Simulation summary

SevenNet-0 (machine-learned potential) gives BiSn3Ni3 [#8] a GH of 19.15 GPa and a VRH-averaged elastic modulus E of 53.72 GPa.

As measured, InSb (F-43m) has a volume of 34.12 Å³/atom (diffraction). PBE predicts that wurtzite InSb [P63mc] has an average volume per atom of 36.5 Å³/atom.

PBE predicts that Ru2NbTi [#123] has a ΔHf of -0.47 eV/atom.

optB88-vdW gives TiVTa2Si4 [#25] (remark: doubtful: it includes the strain energy of another functional's geometry) a ΔHf of -0.24 eV/atom.

PET-OMAD-S (machine-learned potential) gives V3Li3S5Se [#8] ((001) plane strained biaxially by -1.5%) an average volume per atom of 14.3 Å³/atom.

HSE06@PBE predicts that AgNaO [#139] has a calculated Eg (direct) of 2.578 eV.

PET-OMat-S+D3(BJ) (machine-learned potential) gives ScInAlN3 [C2/m] a lowest optical phonon frequency at Γ (imaginary shown as negative) of 122.0 cm^-1.

As measured, unstrained ScNbO4 (monoclinic wolframite-type, P2/c) has a band gap of 4.8 eV (powder, UV-vis diffuse reflectance). r2SCAN predicts that ScNbO4 [P-4m2] (on the lattice of YNbO4) has a calculated Eg (direct) of 2.404 eV.

PBE predicts that SnSi5C3Ge3 [#156] has a N(E) within ~0.4 eV of EF of 0.118 states/eV per atom.

PBE gives Co3Pt2Fe4Mn [#6] a net magnetic moment μ of 2.04 μ_B/atom.

HSE06@PBE gives GeSO3 [#11] a calculated Eg (direct) of 4.490 eV.

Measurements on unstrained KI (Fm-3m) find a band gap of 6.3 eV. AM05 gives KI [Fm-3m] (-0.5% uniaxial strain along [110]) a calculated energy band gap of 4.05 eV.